DFT results

Formula  Space group  Case  Theory  Remark  Result  experiment
LiY2O2N  R3m  -  r2SCAN+rVV10  -  density 4.70 g/cm³; energy above competing phases 57 meV/atom; cohesive energy 6.23 eV/atom  -
Nb3 Ni1  Pm-3n  -  r2SCAN with the coupling to phonons  -  Sommerfeld coefficient γ in r2SCAN 16.17 mJ/(mol K²)  -
Co6 Pd1 Rh1 (211)  Fm-3m  -  r2SCAN  -  surface energy 2.35 J/m2  -
S6 Sn1 Ti2  P-31m  -  rev-vdW-DF2  -  formation energy -1.00 eV/atom  -
Ni2 Pd6 Te1  C2/m  -  r2SCAN  -  largest atomic moment 1.05 μB; magnetisation 0.00 T; size of the spin polarisation at Fermi level 0.00 %; lead of parallel spins over the best other order -5.5 meV per magnetic atom  -
C9 Rb2 S4 Ti2  P-3m1  -  r2SCAN  the magnetic order is undecided  net magnetic moment 0.09 μB/atom  -
Gd1 O4 Ru1  Pca21  -  r2SCAN  -  largest altermagnetic splitting 0.12 eV; mean altermagnetic splitting 0.020 eV; lead of the best altermagnetic order over the best other 2.9 meV per magnetic atom  -
Al1 F9 V2  P-3m1  -  PBEsol+DMFT at 600 K, paramagnetic  -  largest instantaneous local moment along one axis by DMFT 2.08 μB; paramagnet's largest lasting local moment along one axis by DMFT 1.97 μB; gap of the paramagnet by DMFT 2.4 eV  -
TaCO4  C2/m  -  r2SCAN+rVV10  -  volume 10.7 Å³/atom  -
In1 N5 Zr3  Cmcm  -  r2SCAN  -  volume 12.4 Å³/atom  -
Hf3 Se4  Pnnm  -  r2SCAN+rVV10  -  bulk modulus 96 GPa  -
Se3 Si2  P1  -  r2SCAN+rVV10  -  formation energy -0.44 eV/atom  -
Cs2K2PtC2I2  C2/m  -  HSE06  -  calculated least direct gap 1.72 eV  -
F7 Fe1 Se1  P21  -  r2SCAN+U+rVV10  -  largest atomic moment 4.06 μB; magnetisation 0.00 T; lead of parallel spins over the best other order -103 meV per magnetic atom  -
Cu3 O4 V1  I-42m  -  r2SCAN+U+rVV10  -  volume 11.6 Å³/atom  -
cubic CoSe2  -  -  vdW-DF-cx  -  volume 16.0 Å³/atom  volume 16.76 Å³/atom (diffraction)
RbBa5Nb2Te10  I422  u: 5.4, double counting: fixed, bands: pbesol, kelvin: 600  PBEsol+DMFT at 600 K with U = 5.4 eV and a fixed double counting, paramagnetic  -  paramagnet's gap by DMFT 0.0 eV; mass enhancement by DMFT 1.39; electronic heat capacity coefficient γ by DMFT, per formula unit 42.8 mJ/(mol K²); paramagnet's largest lasting local moment along one axis by DMFT 0.48 μB; largest instantaneous local moment along one axis by DMFT 1.80 μB  -
BiNi2TiO6  P212121  -  r2SCAN+U+rVV10  -  volume 11.0 Å³/atom  -
Fe1 Mn1 N2  P-4m2  -  r2SCAN  -  net magnetic moment 0.25 μB/atom  -
Nb3 Ni1 Si2  Pmc21  -  r2SCAN  -  density 7.28 g/cm³; energy above competing phases 34 meV/atom; cohesive energy 6.23 eV/atom; states at Fermi level 0.53 per eV per atom  -
Ag1 Sc1 Sn1  F-43m  -  r2SCAN  -  volume 22.7 Å³/atom  Ag1 Sc1 Sn1 (P-62m): volume 20.94 Å³/atom (293 K, diffraction)
Mg1 Se4 Ti2  Fd-3m  j: 0.3, double counting: fixed, bands: pbesol, kelvin: 600  PBEsol+DMFT at 600 K with J = 0.3 eV and a fixed double counting, paramagnetic  -  paramagnet's gap by DMFT 0.0 eV; mass enhancement by DMFT 2.54; electronic heat capacity coefficient γ by DMFT, per formula unit 75.7 mJ/(mol K²); paramagnet's largest lasting local moment along one axis by DMFT 0.77 μB; largest instantaneous local moment along one axis by DMFT 1.49 μB  -
B2 Fe1 O6 Ti1  P-1  -  r2SCAN+U  -  volume 10.3 Å³/atom  -
Ag1 F3 Ge1  Pbca  -  r2SCAN  -  formation energy -1.92 eV/atom  -